Computed values

LDA run on AlAs3Ga2 in Imm2, +0.8% (001) biaxial strain finished: calculated minimum direct band gap = 0.554 eV
GFN1-xTB (tight binding) run on N5Ti4Zr in I4/m, -1.5% uniaxial strain parallel to [100] finished: strain energy E_s = 2.014 meV per atom, tension-positive uniaxial stress = -4.777 GPa
PBE0@PBE run on YNbO4 in P2/c finished: calculated band-gap energy = 6.11 eV [observed: YNbO4 (monoclinic fergusonite, C2/c): band gap 4.55 eV (powder, UV-vis diffuse reflectance)]
WC run on HfLu in P-6m2 finished: average DOS within approximately ±0.2 eV of the Fermi level = 1.248 states/eV per atom, average Fermi velocity = 2.802 10⁵ m/s
PBEsol run on MoS2, sheet, +2% biaxial strain in its plane finished: strain energy E_s = 10.35 meV per atom, mean in-plane 2D stress (positive = tensile) = 2.790 N/m
SCAN run on Cs2F6Pd in Fm-3m, -2% uniaxial strain parallel to [111] finished: electron effective mass m* = 3.16 m₀
PBEsol run on Fe3NiB4 in Imm2 finished: enthalpy of formation = -0.42 eV per atom
MACE-MPA-0 (machine-learned potential) run on ClMg2P in R3m, -2.4% (0001) biaxial strain finished: strain energy E_s = 8.624 meV per atom, avg. in-plane stress (+ = tension) = -2.284 GPa
PET-OMAD-S (machine-learned potential) run on K2O4W in C2/m, +1.6% (001) biaxial strain (remark: without LO-TO splitting) finished: highest-frequency Γ mode without LO–TO splitting = 912 1/cm [observed: unstrained K2O4W (C2/m): highest zone-centre phonon 927 cm⁻¹ (powder, Raman spectroscopy)]
LDA run on BaO6SnZr2 in P4/mmm finished: enthalpy of formation = -3.25 eV per atom
PBEsol run on GePdPtSi in Pmn21 finished: average DOS within approximately ±0.2 eV of the Fermi level = 0.246 states/eV per atom
PBEsol run on CoCuGaSb in Pmc21, +2% (001) biaxial strain finished: average DOS within approximately ±0.2 eV of the Fermi level = 0.361 states/eV per atom, strain energy E_s = 3.743 meV per atom, avg. in-plane stress (+ = tension) = 1.702 GPa
PBE+D3(BJ) run on As2Ga3P in Cm, +2.4% uniaxial strain parallel to [001] finished: average volume per atom = 22.5 Å³ per atom
PBE run on D019 Mn3Ga in P63/mmc, on the lattice of Mn3Sn finished: mean nearest-neighbour distance = 2.668 Å, Ga-site bond length averaged over the 12 nearest neighbours = 2.698 Å
PBE0@PBE run on Al4As3P in Pmm2 finished: calculated band-gap energy = 2.60 eV
TPSS run on B20 AlPt finished: average volume per atom = 14.7 Å³ per atom
AM05 run on GeNi2Pd2Si3 in Pm, +3% (001) biaxial strain finished: average volume per atom = 13.9 Å³ per atom
r2SCAN run on O4SiTi in P21/c finished: hole conductivity effective mass (directional harmonic mean) = 1.714 m₀
PBE run on HfO4Zr in P-4m2 finished: average volume per atom = 11.4 Å³ per atom
PBE run on S5V2 in Pbam, at a pressure of 1.5 GPa finished: average DOS within approximately ±0.4 eV of the Fermi level = 0.562 states/eV per atom, ΔH relative to I4/mmm = -110.0 meV per atom
PBEsol run on Bi2GaIn in P3m1 finished: C33 = 76.03 GPa, C44 = 14.39 GPa
PBEsol run on HInO2 in Pmn21, -1.5% uniaxial strain parallel to [001] finished: a-axis length = 3.304 Å, unit-cell edge length b = 4.582 Å, c-axis lattice parameter = 5.215 Å, density = 6.217 g/cc, mean nearest-neighbour distance = 1.429 Å, minimum first-shell coordination distance d_min of O = 1.087 Å [observed: HInO2 (Pmn21): a = 3.27, b = 4.56, c = 5.26 Å (diffraction, on the paper's own axes); unstrained HInO2 (Pmn21): density 6.25 g/cm³ (X-ray density)]
PBE run on Mn3Ni3Sn2 in Pm finished: magnetic moment per atom = 0.56 μ_B/atom [observed: Ni1.5Mn1.5Sn (alloy, Fm-3m): saturation moment per atom 1 μB (3 K, SQUID M(H) extrapolated from 7 T to zero field)]
PBE run on Hf2N3Nb in Immm finished: average DOS within approximately ±0.2 eV of the Fermi level = 0.314 states/eV per atom
PET-MAD-S 1.6 (machine-learned potential) run on rock-salt AsSn (remark: without LO-TO splitting) finished: highest-frequency Γ mode without LO–TO splitting = 49 1/cm
PBE run on CaCu2PbSe4 in P4/mmm finished: lowest zone-centre optic mode frequency (negative when imaginary) = 30.68 1/cm
PBEsol run on Al2GaInP4 in R3m, -0.75% (10-10) biaxial strain finished: c-axis lattice parameter = 38.35 Å, density = 3.525 g/cc, mean nearest-neighbour distance = 2.370 Å, minimum first-shell coordination distance d_min of Al = 2.339 Å, maximum first-shell bond length around aluminum = 2.391 Å, ε_zz (z normal to the (10-10) plane) = 0.532 %
PBE run on GeHf2O6 in C222, +1.5% biaxial strain in (100), no Poisson relaxation finished: mean nearest-neighbour distance = 1.852 Å, minimum first-shell coordination distance d_min of Ge = 1.770 Å, maximum first-shell bond length around germanium = 1.770 Å
SCAN run on MoReS2Se2 in P3m1 finished: N(E_F) = 0.476 states/eV per atom
WC run on C2MoTiV in R3m finished: average DOS within approximately ±0.2 eV of the Fermi level = 0.417 states/eV per atom
PBEsol run on Hf3Nb2O10 in I4/mmm, -1.2% (001) biaxial strain finished: average volume per atom = 10.2 Å³ per atom
MACE-MPA-0 (machine-learned potential) run on NaCl-type CHf, uniaxial ε_[001] = -3%, ε_⊥ = 0 finished: strain energy E_s = 22.34 meV per atom, tension-positive uniaxial stress = -19.88 GPa